| formula | symmetry | system | measured | theory | remark | result |
|---|---|---|---|---|---|---|
| second transition state in the aqueous oxidation of the Ge-Ge bond of Ge(OH)3-GeH3 (a cluster model of germanium) by H2O2 with HF | - | 3 further explicit waters, etchant at 1 mol/L, its parts already together, multistep oxidation; at this point: Ge-O forms, O-O breaks and 3 H transfers | - | B3LYP-D4/C-PCM | - | Ge–Ge distance to the leaving group 3.302 angstrom; imaginary frequency (absolute value) 489 cm^-1; d(Ge–O) of the forming bond 2.322 angstrom; bond angle between the attacking and departing groups 34 ° |
| surface reaction AlH(CH$_3$)$_2$(ads) → Al(CH$_3$)$_2$(ads) + H(ads) on Al/Ni-terminated NiAl(110) initially covered with 7.5 Cl adatoms per nm² | - | 0.94 nm² cell | - | rev-vdW-DF2 | this method missed its lab check on clean surfaces' barriers; the layer rearranges into a higher form than its reference, and a lower one may exist; the saddle has no imaginary mode on a rigid slab; the saddle is mainly another motion than the bond's breaking | intrinsic activation energy of the surface step, from the adsorbed reactant 0.12 eV; reverse activation energy relative to the separately adsorbed products 0.34 eV |
| OH adsorbed on AlN(10-10), with one OH on each top Al and one H on each top N | - | coverage 1.08 per nm², reacted: OH2 (with H from the surface, unbound) | - | rev-vdW-DF2//r2SCAN+rVV10 | not checked against measurements; the surface is metastable, as it has a lower form; other products may be lower | reactive adsorption energy relative to the gas-phase molecule (negative = exothermic) -1.14 eV |
| IrAl | Pm-3m | - | formation enthalpy -185 kJ/mol (by direct synthesis calorimetry) | optB86b-vdW on r2SCAN geometries | - | formation energy -0.93 eV per atom |
| H/Si(111) (initially one H atop each surface Si) with 7.8 × 10¹⁴ cm⁻² of the H replaced by I | - | recoil ejection of I from the surface, kick along the outward normal to the I atom, which has 1 I-Si bond to the surface and is outermost, 1.15 nm² cell at 0 K | - | r²SCAN | Bader's method divides the host's own bonds unreliably | average Bader charge on the bonded Si neighbours prior to recoil 0.46 e |
| NiSi$_2$ (nickel disilicide) | Fm-3m, cubic | vacancy-assisted Sc migration, starting from Sc on Ni's site and a vacancy of Ni, whose lowest pair has Sc moved to Si's site | - | RPBE on r2SCAN geometries | not checked against measurements; the host rearranges differently round the pair and the lone vacancy | solute–vacancy binding energy (positive = attractive) 1.78 eV |
| amorphous In-Ga-Zn-O (In:Ga:Zn = 1:4:1) | - | O atom (bonded to 2 Ga and 1 Zn; 3.00 Å from the defect) at interstitial H (charge +1; as a hydroxyl; nearest metals Ga at 2.4 Å, Ga at 2.4 Å, Ga at 2.7 Å, In at 3.1 Å and Ga at 3.1 Å) | - | LAK on r2SCAN geometries | such values missed their lab check; a learned potential made the glass | ¹⁷O QCC (C_Q) 5.32 MHz |
| amorphous indium gallium oxide with an atomic In:Ga ratio of 1:5 | - | Ga atom (bonded to 5 O; 2.70 Å from the defect) at interstitial H (charge +1; as a hydroxyl; nearest metals Ga at 2.3 Å, Ga at 2.5 Å, Ga at 2.5 Å, Ga at 2.7 Å and Ga at 3.2 Å) | - | r²SCAN | such values missed their lab check; a learned potential made the glass | nuclear quadrupole coupling constant C_Q of ⁷¹Ga -14.1 MHz; electric field gradient asymmetry parameter 0.49 |
| ZrSiO$_4$ (zirconium orthosilicate) | I4$_1$/amd, tetragonal | As hopping between interstitial positions, path: the lowest for long-range travel along one line, charge +3 | - | HSE06 | not checked against measurements | barrier height for migration 1.51 eV |
| (100) surface of molybdenum, initially bare, with 1.3 sulfur atoms added per square nanometer | - | recoil ejection of Mo from the surface, kick along the outward normal to the Mo atom, which has 9 Mo-Mo and 1 Mo-S bonds to the surface and lies 1.42 Å below the highest atom, 0.79 nm² cell at 0 K, one trajectory after a recoil of 7.485 eV | - | r2SCAN molecular dynamics | - | ΔE$_{pot}$ at 160.99 fs 6.34 eV; ΔE$_{pot}$ at 207.7 fs 6.49 eV |
| uncovered (111) face of palladium | - | O atom (in OH; bonded to H, and to 2 Pd of the surface; donating an H bond to O) of reacted H2O2 (split into 2 × OH (on Pd)), coverage 0.95 per nm² | - | RPBE ΔSCF on r2SCAN+rVV10 geometries | other products may be lower | O 1s core-level binding energy relative to E$_F$ (calibrated against one experimental peak) 529.63 eV |
| HfO$_2$(-111) (monoclinic, fluorinated, 18.3 F/nm²) | - | one impact of a neutral 50 eV Ne atom, incident along the normal, on a line that passes 1.14 Å from F 1.0 Å above the top and 1.30 Å from Hf 0.5 Å below the top, slab at 0 K, at the moment of the greatest force on the projectile | - | r2SCAN molecular dynamics | one trajectory, not a mean | instantaneous force on the projectile 43.8 eV/Å; r$_{NN}$(projectile–O) 1.29 angstrom; depth of the impinging particle referenced to the topmost atom of the host (positive downwards) 1.23 angstrom; kinetic energy of the projectile 15.08 eV |
| nitrogen dangling bond with three Ga neighbours plus an added F atom, near the interface of SiO$_2$ grown on the polar faces of Al$_{0.25}$Ga$_{0.75}$N | - | 1.1 Å into the Al0.25Ga0.75N from interface 2, the N face, (000-1), of Al0.25Ga0.75N against SiO2 | - | HSE06 | one site in one model; the site was built around H, so may be tight; a lower structure may be missing; the passivant doesn't stay bonded at the defect; the defect moves or rebonds away from this site; not checked against measurements | E$_b$ (positive = bound) vs. F_i at 4.8 Å depth in Al$_{0.25}$Ga$_{0.75}$N, E$_F$ = E$_{CBM}$ of Al$_{0.25}$Ga$_{0.75}$N -0.07 eV |
| α-cristobalite SiO2(101) with 4.9 Si-CH3 per nm² | - | etch step (*O)3Si(CH3) + HF(g) + HF(g) → (*O)3SiF + CH4(g) + HF(g) (HF replacing CH3, with a second HF as the proton's relay), 1.63 nm² cell | - | r2SCAN+rVV10 | this method missed its lab check on barriers | barrier height ΔE‡ above the adsorbed pre-reaction complex 2.18 eV; E$_{TS}$ (relative to separated reactants) 1.21 eV; backward activation energy E$_a$,b (adsorbed products as reference) 3.30 eV |
| amorphous Ta$_{50}$C$_{25}$N$_{25}$ with one added Bi atom | - | relaxed from the largest voids, mean over sites | - | PBEsol on r2SCAN geometries | the same calculation in r2SCAN missed its lab check; a learned potential made the glass; other atoms move most in some hops; an estimate, as the glass settled further at some sites; single hops understate the barrier to diffusion | insertion energy at the transition state of the easiest hop, with respect to bulk Bi 5.83 eV |
| amorphous In-Ga-Zn oxide (In:Ga:Zn = 1:1:4) | - | O atom (bonded to 1 Ga and 3 Zn; 3.64 Å from the defect) at interstitial H (charge -1; as a hydroxyl; nearest metals Zn at 2.5 Å, Zn at 2.5 Å, Zn at 2.5 Å, Zn at 2.8 Å and Ga at 3.2 Å) | - | HSE06 on r2SCAN geometries | such values missed their lab check; a learned potential made the glass; it may ionize in a larger cell; metals trap two of the electrons, and in HSE06 such forms are almost never as stable as charge +1 | ¹⁷O QCC (C_Q) 1.97 MHz |